Calculated properties

Calculations on In2PSb(100) [C2] (17.5 Å slab) with DFT-HSE06 yield a conduction band minimum below the vacuum level of 4.0 eV. Calculations on delafossite ScCuO2 [R-3m] with DSH yield a calculated widest gap in the density of states around E_F of 4.520 eV and a calculated electronic gap between occupied and empty levels of 4.520 eV. As measured, it has an optical gap of 3.88 eV (3-layer polytype, powder, UV-vis absorption spectra). With DFT-PBEsol, we obtain for a neutral Hf vacancy (3-fold site) in Hf3AlC2 MAX phase [P63/mmc] (36-atom cell) an electronic DOS in a window of about ±0.4 eV centered on the Fermi energy of 0.318 states/eV per atom. With DFT (LDA), we obtain for the (110) surface of Cr4Al [I4/m] (18.1 Å film) a vacuum work function of 4.2 eV. Calculations on barium gallium iron selenide (Ba8Ga3FeSe4) [Cm] with PBEsol+DMFT yield a largest persistent d-electron local moment in the paramagnet of 2.529 μB and a maximum instantaneous local moment of a d shell of 2.676 μB. With AM05, we obtain for Na2BaSiSe4 [I-42m] (remark: doubtful: it includes the strain energy of another functional's geometry) a heat of formation of -1.2 eV/atom. With HISS, we obtain for the (110) surface of TaCo2Al [Fm-3m] (4.2 Å film) a magnetic moment per atom of 0.5 μB/atom. Calculations on Cl substituting for C (site 3 of 3) in CrZrTaC3 [Imm2] (1 in 15) with vdW-DF2 yield an electronic DOS in a window of about ±0.4 eV centered on the Fermi energy of 0.358 states/eV per atom, a spin polarization near the Fermi level of 17.41 %, a total spin moment m_s of the cell of 8.379 μB and a largest local magnetic moment (spin contribution) of 2.089 μB. With revTPSS, we obtain for an indium-on-mercury substitution (In_Hg) in silver mercury gallium selenide (AgHg2GaSe4) [I-42m] (1/8 substitution) (remark: doubtful: it includes the strain energy of another functional's geometry) a substitution energy of -0.3 eV. With DFT-PBEsol, we obtain for MnFe6Ge6 [P6/mmm] a mean atomic volume of 13 A^3/atom. Calculations on a magnesium-on-indium substitution (Mg_In) (next to 2 Ga and 10 In) in In6Ga intermetallic [C2/m] (1/24 substitution) with OFR2 (remark: doubtful: it includes the strain energy of another functional's geometry) yield a substitution energy of -0.1 eV. With HSEsol, we obtain for a sheet of ZrSe2Br2 [P-1] (1-layer) a calculated band gap E_g of 2.2 eV.